First-principles data

Q: What does DD-r²SCANH with spin-orbit coupling give for rhombohedral cesium germanium chloride (on the r2SCAN+rVV10 structure)?
A: The calculated direct band gap is 3.23 eV.

Task: estimate the r²SCAN-L result for wurtzite ZnS [P63mc].
Answer: calculated direct band gap 2.46 eV
Experimentally, it has a band gap of 3.91 eV (2H, 2 K, gap at Gamma).

Task: estimate the DFT-PBEsol result for In2 O16 Rb2 Te6 [P-1].
Answer: V/N 17.3 Å^3/atom
Measurements on In2 O16 Rb2 Te6 (P-1) find a volume of 17.27 Å³/atom (298 K, diffraction).

Task: estimate the DFT (LDA) result for Ru2 Si2 U1 [I4/mmm] (remark: without LO-TO splitting).
Answer: highest-frequency Γ mode without LO–TO splitting 475 cm-1
Measurements on it find a highest zone-centre phonon of 434 cm⁻¹ (body-centred tetragonal, single crystal, 300 K, Raman scattering).

Task: estimate the HSE06, corrected for spin-orbit coupling result for half-Heusler yttrium platinum antimonide.
Answer: calculated electronic band gap 0.65 eV
Experiment gives it a band gap of 0.16 eV (high-temperature resistivity).

Q: What does r²SCANh give for wolframite-type magnesium molybdate?
A: The heat of formation is -2.46 eV per atom.
In the lab, MgMoO4 (C2/m) shows a formation enthalpy of -329.9 kcal/mol (298 K).

Q: What does PBE0 give for empressite (AgTe)?
A: The calculated direct band gap is 1.43 eV.
Measurements on AgTe (Pnma) find a band gap of 0.73 eV (orthorhombic).

Task: estimate the DFT-PBE result for cubanite (CuFe2S3) [Pnma].
Answer: G_iso 22.9 GPa, orientation-averaged Young's modulus 61.5 GPa, isotropic transverse contraction ratio 0.341, elastic stiffness c11 109 GPa, elastic stiffness c12 48.4 GPa and elastic stiffness c13 44.6 GPa

Task: estimate the DFT-PBEsol result for CsGeI3 (cesium germanium iodide) [R3m].
Answer: length of lattice vector a 8.262 Å and lattice parameter c 10.343 Å
In experiments on it, a = 8.358, c = 10.61 Å (293 K, diffraction).

Task: estimate the DFT (r2SCAN) result for C15 YFe2.
Answer: length of lattice vector a 7.360 Å
As measured, YFe2 (Fd-3m) has a = 7.357 Å (C15 cubic Laves phase, 300 K, powder XRD).

Task: estimate the HSE06+D3 result for chalcopyrite ZnSnP2 [I-42d] (remark: of the electrons alone, at long wavelengths).
Answer: index of refraction 3.08 and birefringence 0.00946

Task: estimate the r²SCAN, corrected for spin-orbit coupling result for Pb4(BO3)2(SO4) [P21/c].
Answer: heat of formation -1.73 eV per atom